Computed values

Within r2SCAN+SOC, Sc2GaN3 in P3m1, trigonal is found to have a calculated lowest direct band-gap energy E_dir of 2.828 eV. Zr4Cu in I4/mmm, tetragonal was studied in DFT-PBEsol (remark: without LO-TO splitting), where its highest-frequency Γ mode without LO–TO splitting equals 205 cm-1. Within r2SCAN+SOC, Fr2KYI6 in Fm-3m, cubic is found to have a mh* (harmonic average over directions) of 1.288 m0. MgPb4Se2S3 in Imm2, orthorhombic was studied in PET-MAD-S 1.6 (machine-learned potential), where its highest Γ-point phonon frequency of the simulation cell equals 261.8 cm-1. NaSbSe3 in C2/m, monoclinic was studied in DFT-r2SCAN, where its calculated bandgap energy equals 1.22 eV. TaNb2Ti2N5 in P3m1, trigonal was studied in SevenNet-l3i5 (machine-learned potential) (remark: without LO-TO splitting), where its highest-frequency Γ mode without LO–TO splitting equals 675 cm-1. Within DFT-r2SCAN, Al2SiSe in I-42d (remark: without LO-TO splitting) is found to have a highest-frequency Γ mode without LO–TO splitting of 476 cm-1. Within DFT-HSE06, MgZnSiO4 in Imma, orthorhombic is found to have a calculated bandgap energy of 4.95 eV. BaAgSn in P4/nmm, tetragonal was studied in DFT-PBEsol, where its compression modulus equals 37 GPa. Within optB86b-vdW, Mo4Se3 in R-3m, rhombohedral is found to have an average DOS within approximately ±0.2 eV of the Fermi level of 0.555 states/eV per atom. Within DFT-HSE06, YHOSe in P21/m, monoclinic (-4.5% (001) biaxial strain, out-of-plane dimension fixed) is found to have a calculated bandgap energy of 2.80 eV. Within DFT-HSE06, RbTlSe in R3m is found to have a calculated lowest direct band-gap energy E_dir of 2.257 eV, a mh* (harmonic average over directions) of 0.914 m0, an isotropic shear modulus μ (Hill approximation) of 6.14 GPa, a Hill Young's modulus EH of 15.96 GPa, an elastic stiffness constant C11 of 19.80 GPa and an elastic stiffness constant C12 of 7.75 GPa. Within DFT-PBEsol, BaSr2As2 in P-3m1, trigonal is found to have a total (electronic + ionic) dielectric constant of 16.7. Within DFT-HSE06, BaAs2 in C2/c, monoclinic is found to have a volume of 28.6 Å3/atom. In experiments on BaAs2 (Pc), the volume is 28.99 Å³/atom (diffraction). Within GAM, chalcopyrite MgSiN2 (uniaxially strained by +4.5% along [110]) is found to have a volume of 10.8 Å3/atom. TiMo4Al3 in I4/mmm (on the lattice of TiCu4Al3) was studied in DFT-HSE06 (remark: doubtful: it relaxed to a cell whose proportions differ from the given one's by over 8%; without LO-TO splitting), where its highest-frequency Γ mode without LO–TO splitting equals 398 cm-1. Within WC, ZnSc2In in Pmmm, orthorhombic is found to have a volume of 19.7 Å3/atom. Within RPA@r2SCAN, HfTiNi4 in F-43m, cubic is found to have an E_form of -0.38 eV atom⁻¹. Within HLE17, MgCdSeS in Pmm2, orthorhombic (-2.25% (001) biaxial strain, out-of-plane dimension fixed) is found to have a calculated lowest direct band-gap energy E_dir of 1.779 eV. Within DFT-r2SCAN, In2GaAlSb2AsP in Cm, monoclinic is found to have an E_form of -0.33 eV atom⁻¹. InGa2AlN2As2 in Pm, monoclinic (P = 2 GPa) was studied in HISS, where its calculated bandgap energy equals 0.00 eV. Within rigid-ion Morse (force field), ZnTiO3 in Cmc21 (+3% uniaxial strain along [010], other dimensions held) (remark: doubtful: it relaxed to a cell whose proportions differ from the given one's by over 8%) is found to have a strain energy per atom of 8.849 meV atom⁻¹ and a uniaxial stress σ (positive in tension) of 8.800 GPa. Within rMS-RPBEl, NbRuNiAl in F-43m, cubic is found to have a volume of 14.1 Å3/atom. Within TM, Fe5Si in Cmmm, orthorhombic is found to have a net magnetization of 1.87 Bohr magnetons per atom. MnCoP4 in P2/m, monoclinic was studied in AM05 (remark: doubtful: it includes the strain energy of another functional's geometry), where its E_form equals -0.62 eV atom⁻¹. Within DFT-PBEsol, Cs3RbCl4 in Cmmm, orthorhombic (remark: doubtful) is found to have a mh* (harmonic average over directions) of 1.662 m0. Within DFT-r2SCAN, BaTiNb2O8 in P-3m1 (+1.5% uniaxial strain along [11-20]) is found to have a volume of 17.0 Å3/atom. Within DFT-r2SCAN, As2O2Te in I4/mmm, tetragonal is found to have a D_calc of 6.478 g cm⁻³, a ⟨dNN⟩ of 2.343 angstrom, a unit-cell edge length a of 3.652 angstrom, a unit-cell parameter c of 11.89 angstrom and an average nearest-neighbor distance at the 4-coordinate As site of 2.130 angstrom. Within DFT-PBEsol, SrZn2 in P6/mmm is found to have an E_form of -0.20 eV atom⁻¹. Within DFT-r2SCAN, Ni2In3 in P-3m1, trigonal is found to have an E_form of -0.22 eV atom⁻¹. When it is measured, the formation enthalpy is -103.6 kJ/mol (298.15 K, experimental value quoted from Schmid). SrLa2AlN in P4/mmm, tetragonal was studied in DFT-HSE06, where its E_form equals -0.69 eV atom⁻¹. Within HSEsol, MgYPt4 in F-43m is found to have a lowest optical phonon frequency at Γ (imaginary shown as negative) of 11.55 cm-1.